* titanium mononitride in #225, on the lattice of HfN: PBEsol density of states within about 0.2 eV of the Fermi level 0.529 states/eV per atom, mean Fermi velocity 5.962 10⁵ m/s, shear modulus (Hill average) 107.8 GPa, Young's modulus (Hill average) 248.4 GPa, elastic constant C11 221.3 GPa, elastic constant C12 67.60 GPa [experiment: unstrained TiN (NaCl type, Fm-3m): Young's modulus 390 GPa; unstrained TiN (cubic, Fm-3m): shear modulus 192 GPa]
* Ga2NP in R3m: LDA density of states within about 0.2 eV of the Fermi level 0.077 states/eV per atom
* Co<sub>2</sub>PtNi in #12: PBE density of states within about 0.2 eV of the Fermi level 1.026 states/eV per atom, mean Fermi velocity 3.047 10⁵ m/s, spin polarisation near the Fermi level -67.05 %, largest spin moment on one atom 1.805 μB
* K2AgMnF6 in Fm-3m: PBEsol density of states within about 0.2 eV of the Fermi level 0.201 states/eV per atom, spin polarisation near the Fermi level 100 %, largest spin moment on one atom 3.338 μB
* ordered PdGe<sub>0.5</sub>Si<sub>0.5</sub> in #31, -0.75% biaxial strain in the (001) plane: r2SCAN density of states within about 0.2 eV of the Fermi level 0.242 states/eV per atom, energy relative to the unstrained cell 1.152 meV/atom, mean in-plane stress, positive in tension -1.530 GPa
* ZrRu<sub>3</sub>C in #221, at 6 GPa: PBEsol density of states within about 0.2 eV of the Fermi level 0.282 states/eV per atom
* HfTaCN in P3m1, on the lattice of HfWCN: PBE density of states within about 0.2 eV of the Fermi level 0.653 states/eV per atom, mean Fermi velocity 3.276 10⁵ m/s
* ordered TiSi<sub>0.75</sub>Ge<sub>0.25</sub> in #69, +1.2% uniaxial strain along [001]: r2SCAN density of states within about 0.2 eV of the Fermi level 0.566 states/eV per atom, energy relative to the unstrained cell 0.306 meV/atom, uniaxial stress, positive in tension 0.740 GPa
* niobium disulphide, nanosheet, +3% uniaxial strain in its plane, at right angles to a shortest lattice vector, other dimensions held: GFN1-xTB (tight binding) density of states within about 0.2 eV of the Fermi level 1.509 states/eV per atom, energy relative to the unstrained cell 5.302 meV/atom, uniaxial stress, positive in tension 1.649 N/m
* CaMnBi<sub>2</sub> in #129: PW91 (remark: not the ground state) density of states within about 0.2 eV of the Fermi level 0.695 states/eV per atom, spin polarisation near the Fermi level -24.74 %, largest spin moment on one atom 4.060 μB [experiment: ordered moment 3.68 μB (single crystal, for Mn, 50 K, single-crystal neutron diffraction)]
* Ti<sub>2</sub>MoN<sub>3</sub> in #71, at 12 GPa: LAK density of states within about 0.2 eV of the Fermi level 0.390 states/eV per atom
* FeCoNi in Imm2: LDA density of states within about 0.2 eV of the Fermi level 1.203 states/eV per atom, mean Fermi velocity 2.358 10⁵ m/s, spin polarisation near the Fermi level -68.96 %, largest spin moment on one atom 2.506 μB
* AuFeP in #189: LDA density of states within about 0.2 eV of the Fermi level 0.910 states/eV per atom, spin polarisation near the Fermi level -40.05 %, largest spin moment on one atom 2.504 μB
* PtPdSi<sub>2</sub> in #31, -4.5% uniaxial strain along [100], other dimensions held: PBE density of states within about 0.2 eV of the Fermi level 0.278 states/eV per atom, energy relative to the unstrained cell 20.78 meV/atom, uniaxial stress, positive in tension -9.990 GPa
* Pd<sub>2</sub>Au<sub>3</sub>Ag in #12, +1% biaxial strain in the (001) plane, other dimensions held: PBEsol density of states within about 0.2 eV of the Fermi level 0.348 states/eV per atom, mean in-plane stress, positive in tension 3.555 GPa
* 1T-niobium ditelluride in #164: LDA density of states within about 0.2 eV of the Fermi level 0.669 states/eV per atom, mean Fermi velocity 4.511 10⁵ m/s
* C11b niobium disilicide in #139, +1% biaxial strain in the (001) plane: r2SCAN density of states within about 0.2 eV of the Fermi level 0.298 states/eV per atom, mean Fermi velocity 7.165 10⁵ m/s, energy relative to the unstrained cell 2.947 meV/atom, mean in-plane stress, positive in tension 3.441 GPa
* ferrous oxide in #131: PBE (remark: not the ground state) density of states within about 0.2 eV of the Fermi level 0.948 states/eV per atom, mean Fermi velocity 1.821 10⁵ m/s, spin polarisation near the Fermi level -61.89 %, largest spin moment on one atom 1.962 μB [experiment: FeO (Fm-3m): ordered moment 4.03 μB (for Fe, for the composition Fe₀.₉₉O, at 8 K, by neutron diffraction, on a powder)]
* In<sub>2</sub>GaAlSb<sub>4</sub> in #156: LDA (remark: doubtful) density of states within about 0.2 eV of the Fermi level 0.028 states/eV per atom
* FeNiB<sub>2</sub> in #31, +4.5% shear strain between [001] and [010]: PBE (remark: doubtful) density of states within about 0.2 eV of the Fermi level 0.392 states/eV per atom
* HfTa2Si6 in C222, +2.4% biaxial strain in the (010) plane: WC density of states within about 0.2 eV of the Fermi level 0.232 states/eV per atom
* Fe<sub>2</sub>Pt<sub>3</sub>Ni<sub>3</sub> in #12, +2% biaxial strain in the (001) plane, other dimensions held: PBE density of states within about 0.2 eV of the Fermi level 1.090 states/eV per atom, spin polarisation near the Fermi level -58.93 %, largest spin moment on one atom 2.864 μB, energy relative to the unstrained cell 14.30 meV/atom, mean in-plane stress, positive in tension 8.421 GPa
* Ca<sub>3</sub>TaCAs<sub>2</sub> in #187: PW91 density of states within about 0.2 eV of the Fermi level 0.553 states/eV per atom
* MnFeNi<sub>6</sub> in #123: r2SCAN density of states within about 0.2 eV of the Fermi level 0.476 states/eV per atom, spin polarisation near the Fermi level -34.40 %, largest spin moment on one atom 3.682 μB